Calculated properties

1. Mn4As2P [Cmcm]: DFT-PBE largest spin moment on one atom 2.410 μB
2. Fe4Ni [R-3m]: BLYP density of states within about 0.2 eV of the Fermi level 0.991 states/eV per atom, spin polarisation near the Fermi level -66.86 %, largest spin moment on one atom 2.608 μB
3. Ce2GaSb4As [I4mm]: PET-OMat-S (machine-learned potential) volume 25.0 Å³/atom
4. tetragonal BaNi2As2 [I4/mmm], +1.5% uniaxial strain along [001]: DFT-PBEsol lattice constant c 11.93 Å, density 6.949 g/cm³, mean distance to the nearest neighbour 2.537 Å, shortest distance from Ni to its first shell of neighbours 2.328 Å, longest distance from Ni to its first shell of neighbours 2.328 Å, mean transverse strain -0.606 % [measured: unstrained BaNi2As2 (I4/mmm): a = 4.144, c = 11.633 Å (powder XRD)]
5. BaSrTi2O6 [P4mm], (001) biaxial strain, ε∥ = +3%, ε⊥ = 0: AM05 hole mass (harmonic mean over directions) 1.211 m_e
6. Mo3ReS8, sheet, +2% biaxial strain in its plane: GFN1-xTB (tight binding) density of states within about 0.2 eV of the Fermi level 0.280 states/eV per atom, energy relative to the unstrained cell 7.821 meV/atom, mean in-plane stress, positive in tension 1.968 N/m
7. Ga8PAs7 [Pm]: MS2 computed band gap 0.76 eV
8. ordered GaTe0.25Se0.75 [P3m1], ε_[1-100] = -1.5%, uniaxial: PET-OMAD-S+D3(BJ) (machine-learned potential) energy relative to the unstrained cell 1.305 meV/atom, uniaxial stress, positive in tension -1.184 GPa
9. BaN2 [C2/c], ε_[100] = -2.4%, uniaxial: DFT-PBEsol volume 17.6 Å³/atom [measured: unstrained BaN2 (C2/c): volume = 18.37 Å³/atom (295 K, diffraction)]
10. ZnTe: PET-OMAD-S (machine-learned potential) volume 28.0 Å³/atom [measured: volume = 28.22 Å³/atom (diffraction)]
11. FeCoPtNi5 [P4/mmm]: DFT-PBE volume 11.7 Å³/atom
12. Ti2Mo2SeTe7 [P3m1], in the W2Mo2SeTe7 lattice: rev-vdW-DF2 computed band gap 0.00 eV